## Al3Co5 (space group Cmmm, No. 65)
v2-sregTM results
density of states within about 0.2 eV of the Fermi energy: 0.590 states/eV per atom
near-E_F spin polarization: -25.43 %
highest spin moment of any atom: 1.958 μB

## β-Ga2Se3 (space group Cc), +2% uniaxial strain along [001]
r2SCAN results
lattice parameter a: 6.744 Å
unit-cell parameter b: 11.73 Å
lattice constant c: 6.824 Å
calculated density: 4.918 g/cm³
avg. NN distance r_NN: 2.389 Å
smallest first-neighbour distance of selenium: 2.338 Å
lab value: Ga2Se3 (Cc): a = 6.661, b = 11.652, c = 6.649 Å (X-ray powder diffraction, on the paper's own axes)

## Mo2PtS8V (space group P2/m, No. 10), using the VMo2PtSe8 cell parameters
r2SCAN+rVV10 results
density of states within about 0.4 eV of the Fermi energy: 0.491 states/eV per atom
near-E_F spin polarization: 31.34 %
highest spin moment of any atom: 1.320 μB

## MnF2 (space group I4/mmm)
r2SCAN results
highest spin moment of any atom: 4.389 μB
lab value: MnF2 (rutile, P42/mnm): ordered moment 5 μB (for Mn)

## C18H12P4 (space group P-1, No. 2)
r2SCAN+D3(BJ) results
hole eff. mass (directional harmonic avg.): 1.450 m₀

## CoFe2Mn (space group P4/mmm, No. 123), uniaxial [001] strain of +1.5%
MACE-MPA-0 (machine-learned potential) results
volume per atom: 12 Å^3/atom

## ScSbGa2O6 (space group R3)
PBEsol results
electron effective mass m*: 0.82 m₀

## CaFe4LaSi4 (space group P4/mmm, No. 123)
PBEsol results
C33: 154.8 GPa
C44: 76.82 GPa
Poisson's ratio (Voigt–Reuss–Hill average): 0.247
longitudinal sound velocity v_l (polycrystalline): 6.234 km/s
polycrystalline shear wave velocity: 3.613 km/s
elastic Debye temperature θ_D: 480.6 K

## BiCu2 (space group P6_3/mmc, No. 194)
rVV10 results
density of states within about 0.2 eV of the Fermi energy: 0.391 states/eV per atom

## Co2Ni5Pd5 (space group C2/m, No. 12)
SevenNet-0 (machine-learned potential) results
remark: without LO-TO splitting
maximum zone-center phonon frequency (no LO-TO splitting): 243 cm⁻¹

## 2H-niobium diselenide, uniaxial [1-100] strain of +1.5%
r2SCAN+D3(BJ) results
lattice parameter a: 3.494 Å
lattice constant c: 12.87 Å
calculated density: 6.183 g/cm³
avg. NN distance r_NN: 2.598 Å
smallest first-neighbour distance of selenium: 2.598 Å
d_max from Se to its first coordination shell: 2.610 Å
lab value: unstrained NbSe2 (2H, P63/mmc): a = 3.449, c = 12.54 Å (single crystal), density 6.3 g/cm³

## BiHfSc (space group I4/mmm, No. 139)
optPBE-vdW results
density of states within about 0.2 eV of the Fermi energy: 1.033 states/eV per atom

## PtSe3TeZr (space group Pm, No. 6), uniaxial [001] strain of +1.5%, laterally clamped
rev-vdW-DF2 results
density of states within about 0.2 eV of the Fermi energy: 0.227 states/eV per atom
E_strained − E_unstrained: 1.597 meV atom⁻¹
stress along the uniaxial loading direction (positive for tension): 1.441 GPa

## BGeLiS4 (space group I-4, No. 82)
HSE06 results
calculated E_g^dir: 4.161 eV
hole eff. mass (directional harmonic avg.): 0.611 m₀

## Pb3Si2Sn5 (space group Imm2, No. 44)
PBEsol results
volume per atom: 33 Å^3/atom

## Mo2Nb3W3 (space group Cmm2, No. 35)
LDA results
density of states within about 0.2 eV of the Fermi energy: 0.563 states/eV per atom

## AsCa (space group P-62m, No. 189), uniaxial [0001] strain of +1%
HSE06 results
calculated E_g^dir: 1.499 eV

## C6Cl2N4S2 (space group P2_1/c, No. 14), external pressure of 4 GPa
MGGAC results
calculated E_gap: 1.1 eV

## B2 RuAl (space group Pm-3m), -1.6% biaxial strain in the (110) plane
PBEsol+DMFT results
largest local d moment surviving at long times in the paramagnet: 0.132 μB
largest unscreened (instantaneous) d-shell local moment: 1.398 μB
quasi-particle mass in units of the bare band mass: 1.193

## KRuO3 (space group P21/c)
PBEsol results
remark: doubtful: the cell isn't fully relaxed
formation energy per atom: -1.2 eV per atom

## HfMnRhNi (space group P-42m)
PET-OMat-S (machine-learned potential) results
remark: without LO-TO splitting
maximum zone-center phonon frequency (no LO-TO splitting): 234 cm⁻¹

## scandium monotelluride (ScTe) (space group P6_3/mmc, No. 194), biaxially strained by +1% in the (0001) plane
r2SCAN results
lattice parameter a: 4.173 Å
lattice constant c: 13.61 Å
calculated density: 5.586 g/cm³
avg. NN distance r_NN: 2.927 Å
smallest first-neighbour distance of scandium: 2.905 Å
d_max from Sc to its first coordination shell: 2.995 Å
lab value: unstrained ScTe (P63/mmc): a = 4.097, c = 13.602 Å (293 K, diffraction); unstrained ScTe (hexagonal, P63/mmc): density 5.65 g/cm³ (298 K)

## YNiCu (space group Pmma), +2% biaxial strain in the (100) plane, other dimensions held
SCAN+rVV10 results
density of states within about 0.2 eV of the Fermi energy: 0.627 states/eV per atom

## HfN6Y5 (space group C2/m, No. 12)
r2SCAN results
density of states within about 0.4 eV of the Fermi energy: 0.121 states/eV per atom